| Crystal | Symmetry | Case | Method | Remark | Result | experimental value |
|---|---|---|---|---|---|---|
| La2Pt5B2 | P4/mmm | - | DFT (LDA) | - | E_f -0.7 eV atom⁻¹ | - |
| rhombohedral STa | #166 | - | r2SCAN+rVV10 | - | calculated bandgap energy 0.0 eV | - |
| NiSeS | Imma | (101) surface, no spin | DFT-r2SCAN | - | surface energy per unit area 0.5 J/m² | - |
| Li7Zn4GaN6 | C222 | (311) surface | DFT-r2SCAN | may be polar | surface energy per unit area 1.1 J/m² | - |
| orthorhombic CuDyPbSe₃ | #62 | As_Se | r2SCAN, against HSE06's band edges | 4f levels left out | donor level below the CBM 1.79 eV; depth of the defect's deepest level from the nearer band edge 0.29 eV; acceptor transition level of the dopant relative to the valence-band maximum 0.29 eV | - |
| triclinic Al₁₆Li₁₆S₂Se₃₇Zn₈ | #1 | V_Zn⁰, Zn-rich limit | DFT-r2SCAN | - | defect formation energy 0.0 eV | - |
| Heusler FeRu₂Sn | - | (110) slab | DFT-r2SCAN | - | work function φ 4.5 eV | - |
| monoclinic As₁₅AuGa₁₅I | #8 | - | r2SCANh | - | cell volume per atom 23 Å³/atom | - |
| orthorhombic AlO₆Y₃ | #36 | - | DFT-HSE06 | - | calculated direct gap Eg^dir 6.24 eV | - |
| monoclinic BeMg₂O₃ | #15 | - | DFT-HSE06 | - | calculated direct gap Eg^dir 5.79 eV; theoretical density 2.97 g/cm³; energy above the lowest-energy combination of other phases 121 meV/atom | - |
| AlCTi₂ MAX phase | - | - | DFT-r2SCAN | - | E_f -0.8 eV atom⁻¹ | - |
| orthorhombic O₁₀Si₂SnSr₂Zr | #33 | - | DFT-HSE06 | - | static dielectric constant ε0 12 | - |
| Zn2AlSbN4 | Pc | - | r2SCAN+rVV10 | - | E_f -0.5 eV atom⁻¹ | - |
| AgVMoTeO8 | P21/c | - | DFT-r2SCAN | - | K0 40 GPa | - |
| FeAsO4 | Pnma | - | r2SCAN+U | - | largest site-resolved magnetic moment 3.96 μB; saturation magnetization 0.00 T; FM stabilisation energy against the most favourable competing order -62 meV per magnetic atom | FeAsO4 (P21/c): ordered moment = 4.01 μB (for Fe, 4.2 K, time-of-flight neutron powder diffraction) |
| trigonal BPt₂ | #164 | - | r2SCAN+D4 | - | theoretical density 17.00 g/cm³; energy above the lowest-energy combination of other phases 102 meV/atom; density of states at the Fermi energy 0.29 per eV per atom | - |